When ordered BeFeGe₀.₅Si₀.₅O₄ (R3) is calculated with r2SCAN+U, at 300 K with vibrations, the volume at 300 K with vibrations by r2SCAN+U is 11.22 Å³ per atom. As measured, BaMnO3 (P63cm) has a volume of 13.46 Å³/atom (diffraction). We ran r2SCAN+U, at 300 K with vibrations on low-temperature 2H-barium manganese trioxide and found that its volume at 300 K with vibrations by r2SCAN+U is 13.95 Å³ per atom.